Computed values

rhombohedral HfTaV₄ (R3̄m, No. 166), (112̄0)-plane biaxial strain: -4.5%, cell clamped out of plane; PET-MAD-S 1.6 (machine-learned potential); ΔE vs. the undeformed cell: 66.63 meV/atom; average of the two in-plane principal stresses (tension taken as positive): -16.97 GPa
hexagonal Nb₂Co₃Ga (P6₃/mmc, No. 194); GGA-PBE; lattice constant a: 4.912 Å; length of lattice vector c: 7.677 Å
HfTeSe₂, two-dimensional structure; LDA; enthalpy of formation: -0.90 eV per atom
orthorhombic NiCdO₄ (Amm2, No. 38); rev-vdW-DF2; magnetic moment: 0.04 μ_B/atom
NaVF4 (P21/c); PBE+U; lattice constant a: 8.091 Å; lattice constant b: 5.419 Å; length of lattice vector c: 7.687 Å; β angle of the conventional unit cell: 101.8 degrees
rhombohedral Mg₂Cd₂Zn₃O₇ (R3m, No. 160), under biaxial strain of -1.2% in the (0001) plane; GGA-PBE; ΔE vs. the undeformed cell: 2.316 meV/atom; average of the two in-plane principal stresses (tension taken as positive): -2.301 GPa
monoclinic SnGeSiN₄ (Pm, No. 6); PBE0@PBE; computed smallest direct gap: 3.570 eV
rhombohedral Ca₂Pd₃Ge (R3̄m, No. 166); GGA-PBE; enthalpy of formation: -0.78 eV per atom
trigonal SrSn₂Si₂ (P3̄m1, No. 164), uniaxial strain ∥ [0001]: +2.25%; GGA-PBE; mean transverse strain ε_trans: -0.442 %
monoclinic Si₃CO₈ (C2, No. 5), under biaxial strain of +0.75% in the (001) plane; PBE0@PBE; computed smallest direct gap: 8.611 eV
InAlTe3 (P63/mmc), at 2 GPa; GGA-PBE; lattice constant a: 4.529 Å; length of lattice vector c: 17.39 Å; ρ: 5.640 g/cm³; mean nearest-neighbor separation: 2.773 Å; minimum first-shell distance around Al: 2.615 Å; d_max from Al to its first coordination shell: 2.798 Å
rhombohedral Li₈Ni₂Ge₃ (R3̄c, No. 167); GGA-PBE; enthalpy of formation: -0.31 eV per atom
tetragonal TaNb₂Ru₃ (P4/mmm, No. 123); SevenNet-0 (machine-learned potential); Hill-averaged shear modulus G_H: 14.86 GPa; Hill-averaged Young's modulus: 43.59 GPa; elastic tensor component C11: 217.9 GPa; elastic tensor component C12: 212.1 GPa; elastic tensor component C13: 213.9 GPa; elastic tensor component C33: 231.4 GPa
Al3P2As (P3m1), +0.75% uniaxial strain along [0001]; GGA-PBEsol; lattice constant a: 3.911 Å; length of lattice vector c: 9.667 Å; ρ: 2.824 g/cm³; mean nearest-neighbor separation: 2.389 Å; minimum first-shell distance around Al: 2.378 Å; d_max from Al to its first coordination shell: 2.464 Å
orthorhombic ordered SnS₀.₅Se₀.₅ (Pmn2₁, No. 31), uniaxial strain ∥ [001]: -1%; HSE; computed smallest direct gap: 1.440 eV
B2 W₀.₅Mo₀.₅ (Pm3̄m, No. 221), -4.5% strain along [111], no Poisson relaxation; EAM (force field); ΔE vs. the undeformed cell: 53.61 meV/atom; axial stress under uniaxial loading (tensile positive): -25.64 GPa
Cr3Si-type V₃Ge; r²SCAN; electronic DOS in a window of about ±0.2 eV centered on the Fermi energy: 1.311 states/eV per atom
ScGaP2 (R-3m); PW91; computed VBM–CBM gap: 0.00 eV
Ga3As2Sb (I-4m2); LDA; enthalpy of formation: -0.24 eV per atom
rhombohedral Na₃SI (R3, No. 146), using the Ag₃SI cell parameters; r2SCAN+D4; conduction-band effective mass: 0.28 m_0
triclinic Li₂NiW₂O₈ (P1̄, No. 2), under biaxial strain of -1.5% in the (010) plane; MACE-MPA-0 (machine-learned potential); ΔE vs. the undeformed cell: 3.142 meV/atom; average of the two in-plane principal stresses (tension taken as positive): -3.072 GPa
rhombohedral PbAl₂ZrO₆ (R32, No. 155), using the PbAl₂TiO₆ cell parameters; GGA-PBE; computed smallest direct gap: 2.814 eV
monoclinic ordered Si₁.₅Ge₀.₅C (Cm, No. 8), under biaxial strain of -0.75% in the (001) plane; LDA; electronic DOS in a window of about ±0.4 eV centered on the Fermi energy: 0.144 states/eV per atom
NaGa4 (I4/mmm), -2.4% biaxial strain in the (001) plane; GGA-PBEsol (remark: doubtful); length of lattice vector c: 11.37 Å; mean nearest-neighbor separation: 2.667 Å; d_max from Na to its first coordination shell: 3.505 Å [experiment: unstrained NaGa4 (I4/mmm): a = 4.226, c = 11.263 Å]
monoclinic Bi₂SbGaTe₆ (Cm, No. 8); rev-vdW-DF2; average volume per atom: 32.6 A^3/atom
tetragonal Nb₂Cr₂CN (P4mm, No. 99), +3% strain along [100], no Poisson relaxation; GGA-PBEsol; electronic DOS in a window of about ±0.2 eV centered on the Fermi energy: 0.463 states/eV per atom; ΔE vs. the undeformed cell: 15.67 meV/atom; axial stress under uniaxial loading (tensile positive): 14.59 GPa
spinel ZnCr₂S₄, uniaxial strain ∥ [001]: -1%; WC; largest local spin magnetic moment μ_spin: 3.044 μ_B
rhombohedral ordered Mg₀.₄Zn₀.₆O (R3̄m, No. 166); rigid-ion Morse (force field); average volume per atom: 9.2 A^3/atom
GeTiO4 (F-43m), on the lattice of GeSiO4; r²SCAN; conduction-band effective mass: 0.71 m_0
trigonal ordered GaTe₀.₅Se₀.₃₇₅S₀.₁₂₅ (P3m1, No. 156); PET-OMat-S+D3(BJ) (machine-learned potential); average volume per atom: 26.7 A^3/atom
tetragonal TaIrCo₂ (P4/mmm, No. 123); GGA-PBEsol; lowest zone-center optical phonon frequency (negative if imaginary): 127.0 1/cm
orthorhombic BaSrTiPbO₆ (Pmm2, No. 25), (001)-plane biaxial strain: +2.4%, cell clamped out of plane; GGA-PBE; conduction-band effective mass: 0.70 m_0